HfTiS₄ (space group No. 164), +2% biaxial strain in the (0001) plane, other dimensions held by revTPSS -> calculated bandgap 0.2 eV
GaAl₂N₃ (space group No. 156) by GLLB-SC (remark: doubtful) -> hole effective mass m_h* harmonically averaged over directions 0.670 m₀
Pd3Ru2PtSi3 (space group Amm2) by PET-OMat-S (machine-learned potential) -> volume per atom 14 Å^3/atom
2H-CuInO₂ by PBEsol (remark: without LO-TO splitting) -> maximum zone-center phonon frequency (no LO-TO splitting) 710 cm⁻¹; vs expt.: CuInO2 (3-layer polytype, R-3m): highest zone-centre phonon = 678 cm⁻¹ (powder, Raman)
Mg₂CdZn₃O₆ (space group No. 8), -2.25% uniaxial strain along [001], other dimensions held by r2SCAN+D3(BJ) -> electron band mass 0.25 m₀
Tl2Ga2SeTe3 (space group Pma2) by WC (remark: doubtful: it includes the strain energy of another functional's geometry) -> ΔE relative to the Fmm2 configuration 0.254 meV per atom
TiNb₂MoN₄ (space group No. 164), -1.5% biaxial strain in the (0001) plane, other dimensions held by PBEsol -> near-Fermi-level density of states (DOS, window half-width ≈ 0.2 eV) 0.383 states/eV per atom, strain energy 11.90 meV per atom, ⟨σ_∥⟩ (tension positive) -12.37 GPa
GeSiN₂O (space group No. 9) by rev-vdW-DF2 (remark: doubtful) -> hole effective mass m_h* harmonically averaged over directions 2.342 m₀
MoSSe (space group No. 187) by PBE0@PBE -> calculated E_g^dir 2.180 eV
Mg2BrCl3 (space group Pm) by r²SCAN (remark: doubtful: it includes the strain energy of another functional's geometry) -> ΔE relative to the Cm configuration 0.040 meV per atom
Sr₂TiHfO₆ (space group No. 99) by MACE-MPA-0 (machine-learned potential) -> minimum optical phonon frequency ω_min at the Γ point (imaginary modes negative) -74.60 cm⁻¹
SrCaTi2O6 (space group P4mm), +3.6% biaxial strain in the (001) plane, other dimensions held by MACE-MPA-0 (machine-learned potential) -> strain energy 34.97 meV per atom, ⟨σ_∥⟩ (tension positive) 11.54 GPa
V₂O₅ (space group No. 25) by PBEsol -> near-Fermi-level density of states (DOS, window half-width ≈ 0.4 eV) 0.168 states/eV per atom
YSc₂N₃ (space group No. 12) by r²SCAN -> lattice parameter a 17.07 Å, lattice constant b 3.285 Å, lattice parameter c 5.692 Å, mass per unit volume 4.875 g/cm³, ⟨d_NN⟩ 2.291 Å, lattice parameter β (conventional cell) 109.5 deg
WMoS₂Se₂ (space group No. 156), +1.2% biaxial strain in the (0001) plane by PBE+D3(BJ) -> volume per atom 19 Å^3/atom
alpha-Ti (space group No. 194), +0.75% uniaxial strain along [0001] by PBEsol -> minimum optical phonon frequency ω_min at the Γ point (imaginary modes negative) 126.7 cm⁻¹
Pb2PNbO6 (space group Pmm2), on the lattice of Pb2AsNbO6 by PBEsol (remark: doubtful: the gap is so narrow that the bands may be crossed or inverted) -> calculated E_g^dir 1.044 eV
LiCl (space group No. 186) by r²SCAN -> minimum optical phonon frequency ω_min at the Γ point (imaginary modes negative) 74.24 cm⁻¹
Bi₄S₃Te₃, 2D form, +1% uniaxial strain in its plane, at right angles to a shortest lattice vector by PBEsol (remark: doubtful) -> valence band maximum below the vacuum level 5.4 eV
Al₄SbAs₂P (space group No. 111) by PBEsol -> formation energy -0.4 eV atom⁻¹
CdSn₅S₆ (space group No. 6), -1.5% biaxial strain in the (010) plane by rVV10 -> electron band mass 0.39 m₀
Cs2K3LiO2Te (space group P-4m2) by MS2 (remark: doubtful: it includes the strain energy of another functional's geometry) -> formation energy -1.1 eV atom⁻¹
β′-AgZn (space group No. 221) by LDA -> near-Fermi-level density of states (DOS, window half-width ≈ 0.2 eV) 0.243 states/eV per atom, mean Fermi speed 14.17 10⁵ m/s
CoIr₃Si₄ (space group No. 6) by PBE -> formation energy -0.6 eV atom⁻¹